Q: What does DFT (PBEsol) give for cubic In4Cu4BiSb3 in P-43m?
A: The V/N is 22 Å^3/atom.

Task: estimate the PET-OMat-S (machine-learned potential) result for PbSn2ZnS4 in P1.
Answer: V/N 26 Å^3/atom

Q: What does r2SCAN meta-GGA give for tetragonal ordered In0.8Ga0.2P in I-4m2?
A: The V/N is 25 Å^3/atom.

Q: What does HSE06 hybrid DFT give for SnSi5N8 in F-43m?
A: The V/N is 9 Å^3/atom.

Q: What does B1WC give for Cd2SeS in Cmmm?
A: The V/N is 28 Å^3/atom.

Task: estimate the r2SCAN meta-GGA result for CsRb2Ag3AsP in R3m.
Answer: V/N 30 Å^3/atom

Task: estimate the EAM (force field) result for orthorhombic Pt5Cu7 in Cmmm.
Answer: V/N 13 Å^3/atom

Q: What does r2SCAN+SOC give for rhombohedral SrZn3 in R-3m?
A: The V/N is 23 Å^3/atom.

Q: What does PET-MAD-S 1.6+D3(BJ) (machine-learned potential) give for tetragonal Zr2TiO6 in P42/mnm?
A: The V/N is 12 Å^3/atom.

Q: What does DFT (PBEsol) give for Ca5N2S2 in C2/m?
A: The V/N is 20 Å^3/atom.

Task: estimate the DFT (PBEsol) result for orthorhombic Mg2YIn3 in Cmmm.
Answer: V/N 23 Å^3/atom

Q: What does r2SCAN meta-GGA give for tetragonal Hf2MnIr2NiAl2 in P-4m2?
A: The V/N is 15 Å^3/atom.

Q: What does DFT-LDA give for tetragonal PdF4 in I41md?
A: The V/N is 12 Å^3/atom.
Measurements on PdF4 (Fdd2) find a volume of 12.57 Å³/atom (diffraction).

Task: estimate the r2SCAN meta-GGA result for rhombohedral Pd2AgSn4 in R-3m.
Answer: V/N 22 Å^3/atom

Task: estimate the DFT-LDA result for monoclinic ordered In0.75Ga0.25Sb0.25As0.75 in Pm.
Answer: V/N 27 Å^3/atom

Task: estimate the r2SCAN meta-GGA result for monoclinic Mg2Ni3O8 in C2/m.
Answer: V/N 10 Å^3/atom

Q: What does HSE06 hybrid DFT give for Ni6Cu4AlGa in C2/m?
A: The V/N is 11 Å^3/atom.

Task: estimate the PET-OMAD-S (machine-learned potential) result for Ti3VN2 in Imma.
Answer: V/N 12 Å^3/atom

Task: estimate the r2SCAN meta-GGA result for rhombohedral Ca3Cu7MgZn in R3m.
Answer: V/N 17 Å^3/atom

Task: estimate the PET-OMat-S (machine-learned potential) result for tetragonal ordered VMo0.5W0.5O5 in P-4.
Answer: V/N 15 Å^3/atom

Q: What does r2SCAN+SOC give for tetragonal BaMg2AgSi in I4mm?
A: The V/N is 25 Å^3/atom.

Q: What does PET-OMat-S (machine-learned potential) give for orthorhombic Ta5VRhNi in Pmm2?
A: The V/N is 16 Å^3/atom.

Task: estimate the r2SCAN meta-GGA result for monoclinic Sc2BiSbS4 in C2.
Answer: V/N 24 Å^3/atom

Q: What does DFT (PBEsol) give for orthorhombic YPt5Al2 in Fmmm?
A: The V/N is 16 Å^3/atom.

Q: What does DFT (PBEsol) give for monoclinic ordered Si0.5Ge0.5C in Cm?
A: The V/N is 11 Å^3/atom.

Q: What does PET-OMat-S (machine-learned potential) give for monoclinic ordered MnCoSi0.25Ge0.75 in Pm?
A: The V/N is 13 Å^3/atom.

Task: estimate the PET-OMat-S (machine-learned potential) result for MnWIr6 in P-6m2 (remark: not the ground state).
Answer: V/N 14 Å^3/atom

Task: estimate the HSE06 hybrid DFT result for orthorhombic YbBr2 in Pbcn.
Answer: V/N 34 Å^3/atom
Experimentally, YbBr2 (Pnnm) has a volume of 33.46 Å³/atom (diffraction).

Q: What does DFT (PBEsol) give for GdTlTe2 in R-3m?
A: The V/N is 33 Å^3/atom.

Q: What does N12 give for rhombohedral NaTiAlTaO6 in R3?
A: The V/N is 11 Å^3/atom.

Task: estimate the r2SCAN meta-GGA result for hexagonal Nb4B2SnAs in P-6m2.
Answer: V/N 16 Å^3/atom

Task: estimate the DFT (PBEsol) result for orthorhombic IrAl3 in Pnma.
Answer: V/N 16 Å^3/atom